First-principles data

r2SCAN meta-GGA gives SnCuAg (I4/mmm) a lattice constant a of 4.184 Å and a lattice constant c of 12.62 Å.
DFT (PBEsol) predicts that GeFe2O4 (Fd-3m) has a net moment of 1.14 μB/atom.
DFT (PBE) predicts that ordered In0.5Ga0.5Sb(11-20) (P3m1) (9.1 Å slab) has an electron affinity of 3.83 eV.
DFT (PBEsol) predicts that Al4CuPt (Cmme) has an energy of formation of -0.42 eV/atom.
r2SCAN meta-GGA gives zinc-blende GaBi (F-43m) a density of states within about 0.4 eV of the Fermi level of 0.079 states/eV per atom.
SevenNet-0 (machine-learned potential) predicts that ordered Ge0.5Sn0.25Si0.25O2 (P1) has a shear modulus (Hill average) of 17.44 GPa, a Young's modulus (Hill average) of 42.08 GPa, a highest zone-centre vibration of the computed cell of 990.3 cm⁻¹, a Poisson's ratio (Hill average) of 0.207, a longitudinal speed of sound in a polycrystal of 3.817 km/s and a transverse speed of sound in a polycrystal of 2.321 km/s.
DFT-LDA predicts that the (001) surface of CoB (Pnma) (7.7 Å film) has a mean distance to the nearest neighbour of 1.891 Å, a distance between the film's outermost nuclei of 6.513 Å and a shortest distance between two atoms of 1.723 Å.
r2SCAN meta-GGA gives a neutral vacancy on the Se sublattice (site 2 of 7) in CdZnMg5Se7 (Imm2) (28-atom host supercell, chemical potentials taken from the elemental phases) a defect formation energy of 3.09 eV.
DFT (PBEsol) predicts that the (11-20) surface of HgZnSSe (P3m1) (10.1 Å film) has an electron affinity of 4.47 eV.
r2SCAN meta-GGA predicts that ordered Hf0.5Zr0.5C(110) (P4/mmm) (9.4 Å slab) has a surface energy of 1.82 J/m2.
DFT (PBE) gives the (100) surface of LaNiGa2 (Cmmm) (10.7 Å film) a mean distance to the nearest neighbour of 2.614 Å, a distance between the film's outermost nuclei of 8.757 Å and a shortest distance between two atoms of 2.379 Å.
MACE-MPA-0 (machine-learned potential) predicts that ordered LuSi2Ta0.5Nb0.5O8 (P-4m2) has a volume of 11.1 Å³/atom.
DFT (PBEsol) gives Fe2Mn(10-10) (P-3m1) (6.8 Å slab) a mean distance to the nearest neighbour of 2.341 Å, a distance between the film's outermost nuclei of 5.728 Å and a shortest distance between two atoms of 2.253 Å.
r2SCAN meta-GGA predicts that a (100) slab of AlCuAg (~8 Å thick, outermost Ag replaced by Pt) has a work function of 4.50 eV.
PBE+D3(BJ) predicts that As substituting for S (next to 3 W) in WMoS2Se2 (P3m1) (1 in 8) has a substitution energy of 2.06 eV.
r2SCAN meta-GGA gives Au2Th (P6/mmm) a lattice constant a of 4.764 Å and a lattice constant c of 3.481 Å. In experiments on it, a = 4.74, c = 3.402 Å (diffraction).
DFT (PBEsol) predicts that AlB2-type NbB2 has a density of states within about 0.2 eV of the Fermi level of 0.337 states/eV per atom and a mean Fermi velocity of 8.279 10⁵ m/s.
optB88-vdW gives a free-standing 2D crystal of 3R-NbS2 (R3m) (3-layer slab) a cleavage energy of 0.48 J/m2.
DFT (PBE) gives Mg3Pr (Fm-3m) (remark: not the ground state) a Poisson's ratio (Hill average) of 0.218, a longitudinal speed of sound in a polycrystal of 4.664 km/s, a transverse speed of sound in a polycrystal of 2.802 km/s and an elastic Debye temperature of 313.9 K.
DFT (PBE) predicts that ordered CoGe0.5Si0.5 (P2_1) has a lattice constant a of 4.535 Å, a lattice constant b of 4.538 Å, a lattice constant c of 4.551 Å, a density of 7.752 g/cm³, a mean distance to the nearest neighbour of 2.345 Å and a β of the conventional cell of 90.61 °.
BLYP gives Ti2Hf(100) (C2/m) (7.3 Å slab) a work function of 3.51 eV.
PET-OMAD-S (machine-learned potential) gives Mo2Ti(010) (Fmmm) (11.4 Å slab) a surface energy of 2.54 J/m2.
r2SCAN meta-GGA predicts that Si substituting for As in rock-salt SnAs (Fm-3m) (1 in 16) (remark: doubtful: it includes the strain energy of another functional's geometry) has a substitution energy of 0.99 eV.
DFT (PBEsol) gives a (0001) film of Ni2In3 (about 11 Å thick, with Al for the outermost In) (remark: doubtful) a density of states within about 0.2 eV of the Fermi level of 0.377 states/eV per atom.